Computed values

Crystal, Space group, System, experiment, Method, Remark, Mean atomic volume [Å³ per atom]
Mo3Co3Cu, R3m, at 8 GPa, -, r2SCAN meta-GGA, doubtful, 12.8
Rh6Pt, C2/m, -0.8% uniaxial strain along [010], -, DFT (PBEsol), -, 13.7
C4H11NO2, P21/c, at 1.5 GPa, "C4H11NO2 (P21/c) at ambient pressure: volume 7.95 Å³/atom (200 K, diffraction)", HSE06+D3(BJ), -, 6.9
monoclinic HfSn₂S₄Se₂, "Cm, #8", -, -, HSE06+D3, -, 24.6
orthorhombic CaPdAgSn₂, "F222, #22", F222 order, -, r2SCAN meta-GGA, -, 23.7
orthorhombic Hf₄Ag₃PdCu₄, "Pmm2, #25", -, -, DFT (PBEsol), -, 16.1
tetragonal NbSn, "I4/mmm, #139", -, -, DFT (PBEsol), -, 21.9
orthorhombic Pd₂Pt₆Ga, "Imm2, #44", -, -, r2SCAN meta-GGA, -, 15.0
Pt2AgIn4, R-3m, -, -, HSE06 hybrid DFT, -, 22.2
orthorhombic KNaBi₂Ti₄O₁₂, "Amm2, #38", -, -, r2SCAN meta-GGA, -, 12.7
CdSrSc4O8, P-31m, -, -, r2SCAN meta-GGA, -, 16.4
monoclinic CaOF, "C2/m, #12", -, -, r²SCAN+rVV10, -, 12.9
monoclinic BaLaFeSnO₆, "Pc, #7", spins ferromagnetic, -, DFT (PBEsol), -, 13.1
monoclinic Lu₆Se₅, "C2/m, #12", +1.6% biaxial strain in the (001) plane, -, r2SCAN meta-GGA, -, 23.6
WC-type TaN, -, -1.2% biaxial strain in the (10-10) plane, unstrained TaN (P-6m2): volume 10.78 Å³/atom (diffraction), MACE-MPA-0 (machine-learned potential), -, 10.7
C3H5AuClN, P21/m, at 4 GPa, -, rVV10, doubtful: the cell isn't fully relaxed, 10.2
orthorhombic La₃Rh₂CdGa₂, "Amm2, #38", -, -, DFT-LDA, -, 22.3
orthorhombic Li₇Cu, "Cmmm, #65", -, -, DFT (PBEsol), -, 17.6
Sc6GeTe4S, C2/m, -, -, r2SCAN meta-GGA, -, 23.6
cubic perovskite NaNbO₃, -, -, volume 12.24 Å³/atom (diffraction), WC, -, 12.3
hexagonal BaPt₃Cu₂, "P6/mmm, #191", -, -, DFT-LDA, -, 17.2
tetragonal Fe₄Ir, "I4/m, #87", -2.4% biaxial strain in the (100) plane, -, PET-OMat-S (machine-learned potential), -, 12.0
β-KrF₂, -, at 8 GPa, -, HSE06+D3, -, 15.9
rhombohedral BiInS₃, "R3m, #160", -, -, r²SCAN+D3(BJ), -, 24.2